First-principles data

At the PET-OMat-S+D3(BJ) (machine-learned potential) level, Al4TeSe2S (R3m) shows an atomic volume of 25.0 Å³/atom.
At the PET-MAD-S 1.6+D3(BJ) (machine-learned potential) level, Zn6STe5 (Cm) shows an atomic volume of 26.4 Å³/atom.
At the GGA-PBEsol level, Nb3WO8 (Cmmm) (-0.75% biaxial strain in the (100) plane) shows an atomic volume of 11.3 Å³/atom.
At the r²SCAN+D3(BJ) level, Re2S3Se (P3m1) (at 1.5 GPa) shows an atomic volume of 17.8 Å³/atom.
At the GGA-PBEsol level, HfZrO4 (I41/a) (-1.2% uniaxial strain along [001]) shows an atomic volume of 10.8 Å³/atom.
According to PET-MAD-S 1.6 (machine-learned potential), In2GaSb3 (Imm2) (-3% uniaxial strain along [010]) has an atomic volume of 32.4 Å³/atom.
According to DFT-LDA, CaMgHf2P4 (P4/mmm) has an atomic volume of 18.2 Å³/atom.
At the DFT-LDA level, NiSbTe4 (P2/m) (+1.6% uniaxial strain along [100]) shows an atomic volume of 26.1 Å³/atom.
At the MACE-MPA-0+D3(BJ) (machine-learned potential) level, vacancy-ordered double perovskite Cs2SnI6 shows an atomic volume of 44.3 Å³/atom. In experiments on it, the volume is 43.67 Å³/atom (293 K, diffraction).
According to PBE+U, PbCaTi2O6 (I-42m) has an atomic volume of 12.2 Å³/atom.
At the GGA-PBEsol level, NbP (I41md) shows an atomic volume of 15.6 Å³/atom.
At the GGA-PBE level, K2PdC2 (P-3m1) shows an atomic volume of 24.4 Å³/atom.
According to PET-MAD-S 1.6 (machine-learned potential), Cu15Al4 (P4/mmm) (-2% biaxial strain in the (001) plane) has an atomic volume of 12.2 Å³/atom.
At the MACE-MPA-0 (machine-learned potential) level, FeCoB (Pbcm) (+0.75% uniaxial strain along [001]) shows an atomic volume of 8.8 Å³/atom.
According to SevenNet-0 (machine-learned potential), LaScGa2O6 (P4/mmm) has an atomic volume of 11.4 Å³/atom.
According to DFT-LDA, LiCdF3 (Pm-3m) has an atomic volume of 9.3 Å³/atom.
According to MACE-MPA-0 (machine-learned potential), InAl3C3 (P-6m2) (-0.75% uniaxial strain along [1-100]) has an atomic volume of 13.6 Å³/atom.
According to GGA-PBE, normal spinel Mg2SnO4 (Fd-3m) has an atomic volume of 11.6 Å³/atom.
According to GGA-PBEsol, MnFeTe2 (P-3m1) (+0.5% biaxial strain in the (0001) plane) has an atomic volume of 18.8 Å³/atom.
At the DFT-LDA level, Pb8S3Se3Te2 (Pm) shows an atomic volume of 27.8 Å³/atom.
According to DFT-LDA, Ba2YGaTe5 (Cmc21) (-3.6% uniaxial strain along [001]) has an atomic volume of 33.1 Å³/atom. As measured, unstrained Ba2YGaTe5 (Cmc21) has a volume of 34.73 Å³/atom (153 K, diffraction).
At the PET-MAD-S 1.6 (machine-learned potential) level, ScAuGe (P63mc) (at 15 GPa) shows an atomic volume of 16.6 Å³/atom. As measured, ScAuGe (P63mc) at ambient pressure has a volume of 18.34 Å³/atom (diffraction).
According to PET-OMat-S (machine-learned potential), InGa2N3 (P63mc) (+3% uniaxial strain along [11-20]) has an atomic volume of 13.4 Å³/atom.
According to PBE+D3, InAlP2 (P3m1) has an atomic volume of 23.1 Å³/atom.